Measurements on RbNdS2 (R-3m) find a volume of 29.06 Å³/atom (293 K, diffraction). DFT (r2SCAN) predicts that RbNdS2 (R-3m, no. 166) has a cell volume per atom of 30 Å3/atom. DFT (r2SCAN) predicts that SrAu5Cd (I-4m2, no. 119) has a cell volume per atom of 21 Å3/atom. DFT (r2SCAN) gives La3AlSn3 (Cmcm) a cell volume per atom of 30 Å3/atom. DFT (r2SCAN) predicts that Tm5Rh2In4 (Pbam, no. 55) has a cell volume per atom of 23 Å3/atom. In the lab, DyCrO4 (I41/amd) shows a volume of 13.34 Å³/atom (diffraction). hybrid DFT (HSE06) predicts that DyCrO4 (I41/amd) has a cell volume per atom of 13 Å3/atom. DFT (r2SCAN) predicts that La3ZnSi3 (Imm2, no. 44) has a cell volume per atom of 25 Å3/atom. r2SCAN+rVV10 gives Ag2ZnSnS4 (I-4, no. 82) a cell volume per atom of 23 Å3/atom. hybrid DFT (HSE06) gives Sr15CaSn16O48 (I-42m, no. 121) a cell volume per atom of 13 Å3/atom.